Crystal; Symmetry; System; lab value; Functional; Remark; Result
Zr2Ag; Cmmm; -; -; PBEsol+SOC; -; DOS within ~0.2 eV of E_F 1.464 states/eV per atom
CaCoNiSi2; I-4m2; -; -; DFT-r2SCAN; doubtful: a missing or small moment may come from starting with too little spin, or none; DOS within ~0.2 eV of E_F 0.689 states/eV per atom
CoB; P-6m2; -; -; DFT-HSE06; -; "DOS within ~0.2 eV of E_F 0.170 states/eV per atom; mean Fermi velocity ⟨v_F⟩ 3.373 10⁵ m/s"
PdAuSn6; R-3; -; -; DFT-PBEsol; -; DOS within ~0.2 eV of E_F 0.419 states/eV per atom
3R-Ta2CS2; R-3m; +3% biaxial strain in the (0001) plane; -; OFR2; -; DOS within ~0.2 eV of E_F 0.290 states/eV per atom
TaRu2Al5; I4/mmm; -; -; DFT-r2SCAN; -; "DOS within ~0.2 eV of E_F 0.597 states/eV per atom; G_H 92.88 GPa; Young's modulus (Voigt–Reuss–Hill average) 232.2 GPa; C11 293.3 GPa; C12 79.53 GPa; C13 108.9 GPa"
GeSe; P6_3/mmc; +2.4% (10-10) biaxial strain; -; DFT-PBEsol; -; "DOS within ~0.2 eV of E_F 0.252 states/eV per atom; mean Fermi velocity ⟨v_F⟩ 5.371 10⁵ m/s; strain energy 7.704 meV atom⁻¹; average in-plane normal stress (+ tensile, − compressive) 2.500 GPa"
Rh6NiCu; C2/m; -; -; DFT (LDA); -; "DOS within ~0.2 eV of E_F 1.385 states/eV per atom; spin polarisation in the vicinity of the Fermi level -4.18 %; maximum local spin moment 0.398 Bohr magnetons"
Sc2PdAuGa4; Amm2; -; -; TM; -; DOS within ~0.2 eV of E_F 0.259 states/eV per atom
VNi; P4/mmm; +0.5% uniaxial strain along [001]; -; DFT (LDA); -; "DOS within ~0.2 eV of E_F 0.926 states/eV per atom; mean Fermi velocity ⟨v_F⟩ 3.655 10⁵ m/s"
CdIr2Ga2; P4/mbm; -; -; DFT-r2SCAN; -; DOS within ~0.2 eV of E_F 0.248 states/eV per atom
Sn4GeSi3; Cm; -; -; DFT-PBEsol; -; DOS within ~0.2 eV of E_F 0.061 states/eV per atom
Hf3Ge2; P4/mbm; at 10 GPa; -; HSE03; -; DOS within ~0.2 eV of E_F 0.533 states/eV per atom
LuMn2Sn2; I4/mmm; -4.5% (100) biaxial strain; -; DFT-r2SCAN; not the ground state; "DOS within ~0.2 eV of E_F 0.686 states/eV per atom; maximum local spin moment 3.503 Bohr magnetons"
Ta2Re4W; C2/m; -; -; DFT-r2SCAN; -; "DOS within ~0.2 eV of E_F 0.639 states/eV per atom; G_H 157.5 GPa; Young's modulus (Voigt–Reuss–Hill average) 405.9 GPa; Poisson's ratio from the Hill-averaged bulk and shear moduli 0.288; speed of sound (longitudinal, polycrystalline) 5.219 km/s; S-wave velocity of the polycrystalline material 2.845 km/s"
NiCo2Ge2; P4/mbm; lattice parameters set to PdCo2Ge2 values; -; DFT-r2SCAN; -; DOS within ~0.2 eV of E_F 0.721 states/eV per atom
YMoN2; R-3m; -; -; WC; -; "DOS within ~0.2 eV of E_F 0.420 states/eV per atom; mean Fermi velocity ⟨v_F⟩ 4.045 10⁵ m/s"
HfCo2P2; I4/mmm; -; -; WC; -; "DOS within ~0.2 eV of E_F 0.492 states/eV per atom; spin polarisation in the vicinity of the Fermi level -9.18 %; maximum local spin moment 0.449 Bohr magnetons; magneto-crystalline anisotropy energy per atom (positive values indicate an easy axis) 0.031 meV atom⁻¹; E_MCA/V (easy axis positive) 0.404 MJ/m³; orbital moment m_orb of the most strongly magnetic element 0.023 Bohr magnetons"
NbZr2N; Immm; -; -; DFT-r2SCAN; -; "DOS within ~0.2 eV of E_F 0.652 states/eV per atom; mean Fermi velocity ⟨v_F⟩ 2.777 10⁵ m/s"
TaWSi2C4; P3m1; -; -; DFT-HSE06; -; DOS within ~0.2 eV of E_F 0.220 states/eV per atom
Fe2PdAl2B2; Cmmm; -1.6% (001) biaxial strain; -; DFT-r2SCAN; -; "DOS within ~0.2 eV of E_F 0.287 states/eV per atom; spin polarisation in the vicinity of the Fermi level 11.44 %; maximum local spin moment 1.526 Bohr magnetons"
Nb2BiS6; C2/m; -; -; LAK; -; DOS within ~0.2 eV of E_F 0.121 states/eV per atom
Ni2Pd2Sn3; Amm2; lattice parameters set to Ni2Cu2Sn3 values; -; DFT-r2SCAN; -; "DOS within ~0.2 eV of E_F 0.515 states/eV per atom; G_H 27.32 GPa; Young's modulus (Voigt–Reuss–Hill average) 76.95 GPa; Poisson's ratio from the Hill-averaged bulk and shear moduli 0.408; speed of sound (longitudinal, polycrystalline) 4.272 km/s; S-wave velocity of the polycrystalline material 1.683 km/s"
MgCd3Se4; C2/m; uniaxial strain ∥ [100]: +2%; -; vdW-DF; -; DOS within ~0.2 eV of E_F 0.067 states/eV per atom
D023 MnPd3; -; -; ordered moment = 4 μB (powder, for Mn, neutron diffraction); MS-B86bl; not the ground state; "DOS within ~0.2 eV of E_F 0.776 states/eV per atom; spin polarisation in the vicinity of the Fermi level -9.80 %; maximum local spin moment 4.088 Bohr magnetons"
AlBiTe; Cmc21; on the lattice of AlBiSe; -; OFR2; -; DOS within ~0.2 eV of E_F 0.217 states/eV per atom
NbV2P; Cmcm; -; -; DFT-r2SCAN; -; DOS within ~0.2 eV of E_F 0.548 states/eV per atom
Au2InGa4; C2/m; -; -; DFT-r2SCAN; -; DOS within ~0.2 eV of E_F 0.302 states/eV per atom
Y2MnPt3Si4; P-4m2; -; -; r2SCAN+rVV10; -; DOS within ~0.2 eV of E_F 0.426 states/eV per atom
Ta7Ni; Im-3m; -; -; DFT (LDA); -; DOS within ~0.2 eV of E_F 0.964 states/eV per atom
Hf3S3Se2Te; P3m1; -; -; r2SCAN+rVV10; -; DOS within ~0.2 eV of E_F 0.178 states/eV per atom
VMoO2; R-3m; -; -; r2SCAN+SOC; -; DOS within ~0.2 eV of E_F 0.592 states/eV per atom